DFT results

formula & symmetry & case & method & result & lab value \\
\hline
TiV$_{2}$C$_{3}$ & C2/m & - & phonons alone in r2SCAN, at 300 K & mean free path of electrons at 300 K in r2SCAN 2.9 nm & - \\
GdMnNi$_{2}$Cu$_{2}$ & Imm2 & - & r2SCAN & energy of formation -0.21 eV per atom & - \\
Ag$_{3}$Sn$_{5}$P$_{6}$ & I$\bar{4}$3m & - & r2SCAN & volume 23.3 Å³ per atom & - \\
NaCd$_{2}$AlTe$_{4}$ & Pmn2$_{1}$ & - & DD-RSH-CAM with spin-orbit coupling & computed excess of the least direct gap over the band gap by DD-RSH-CAM 0.00 eV & - \\
SiSeS & P2$_{1}$/c & - & HSE06 with spin-orbit coupling where it matters, averaged at 300 K, over all directions & mean hole mass in HSE06 2.70 mₑ & - \\
Cs$_{2}$S & Fm$\bar{3}$m & - & HSE06+D3 & computed least direct gap 3.56 eV; density 3.92 g/cm³ & Cs2S (Pnma): density = 4.15 g/cm³ (pycnometric) \\
Ta$_{2}$NiBe$_{3}$ & R$\bar{3}$m & - & r2SCAN & density 10.58 g/cm³; energy above competing phases 79 meV/atom; cohesive energy 5.59 eV/atom; states at Fermi level 0.53 per eV per atom & - \\
MgHgZn2S4 & I-42m & - & r2SCAN & density 4.62 g/cm³; energy above competing phases 30 meV/atom; cohesive energy 3.04 eV/atom & - \\
Ni$_{3}$MnO$_{6}$ & R3 & double counting: following, bands: r2scan, kelvin: 600, wavelength: 633 & r2SCAN+DMFT at 600 K with no U on the anions, paramagnetic, at long wavelengths & long-wave refractive index by DMFT 3.64 & - \\
Cs$_{8}$Zn$_{3}$BeTi$_{4}$O$_{16}$ & Pm & - & r2SCAN & volume 19.6 Å³ per atom & - \\
Zr$_{5}$Te$_{4}$ & I4/m & - & r2SCAN & ratio of the second-greatest to the greatest of the three principal plasma energies 1; share of sunlight that a flat surface absorbs 50 %; transmittance of daylight through a film 10 nm thick 41 %; plasmonic quality −ε1/ε2 at 633 nm 0.06; reflectance at 633 nm 47 %; contrast of the reflectance between polarisations at 633 nm 11 points & - \\
LuI3 & R-3c & - & r2SCAN & bulk modulus 18 GPa & - \\
Rb$_{4}$O & P2/c & - & optB86b-vdW & volume 51.8 Å³ per atom & - \\
BaSr$_{2}$GaO$_{4}$F & I4/mcm & - & r2SCAN & shear modulus 58 GPa; Young's modulus 146 GPa & - \\
Na6Cd9TiSn2O18 & C2 & temperature: 300 & Boltzmann equation in PET-MAD, on a structure that the potential relaxed and DFT didn't & mean lattice thermal conductivity at 300 K by the Boltzmann equation in a learned potential 1.85 W/(m K); lattice thermal conductivity in its best direction at 300 K by the Boltzmann equation in a learned potential 2.20 W/(m K); lattice thermal conductivity in its worst direction at 300 K by the Boltzmann equation in a learned potential 1.30 W/(m K); ratio of the best direction's lattice thermal conductivity to the worst's at 300 K by the Boltzmann equation in a learned potential 1.69; mean lattice thermal conductivity with one isotope of each element at 300 K by the Boltzmann equation in a learned potential 1.86 W/(m K); mean width of the phonons, as a share of their frequency, at 300 K by the Boltzmann equation in a learned potential 3.84 % & - \\
Na3PO4 & I-42m & - & r2SCAN, of the electrons alone, at long wavelengths & birefringence 0.009; refractive index 1.478 & Na3PO4 (P-421c): refractive index = 1.493 (at 589 nm, least principal value) \\
MgCu6Ga6 & Immm & (010) surface & r2SCAN & surface energy 1.05 J/m² & - \\
VMn & Pm$\bar{3}$m & no spin & r2SCAN & volume 11.6 Å³ per atom & VMn (Pm-3m): volume = 12.19 Å³/atom (diffraction) \\
AcNiGe$_{2}$Si & I4mm & - & r2SCAN & phonon-limited resistivity at 300 K along the best direction in r2SCAN 10.04 μΩ cm; ratio of the highest to the lowest resistivity by direction in r2SCAN 3.47; phonon-limited resistivity at 77 K by Ziman's formula in r2SCAN 1.87 μΩ cm; rise of the phonon-limited resistivity with temperature at 300 K in r2SCAN 0.372 % per K; Drude lifetime of the electrons at 300 K in r2SCAN 16.0 fs; plasma energy in r2SCAN 4.82 eV & - \\
AgAu$_{4}$I$_{5}$ & C2 & - & r2SCAN & computed band gap 2.18 eV & - \\
SiC & Pbca & - & HSE06 & volume 10.7 Å³ per atom & SiC (24-layer polytype, R3m): volume = 10.37 Å³/atom (diffraction) \\
Ca$_{2}$Te$_{5}$Cl$_{2}$ & Cmcm & - & rev-vdW-DF2 & volume 29.2 Å³ per atom & - \\
Sc7Ti2TaN10 & P2/m & - & r2SCAN & net moment 0.00 μB per atom & - \\
TlBaCu4Se4 & Cmmm & (010) surface & r2SCAN & surface energy 0.44 J/m² & - \\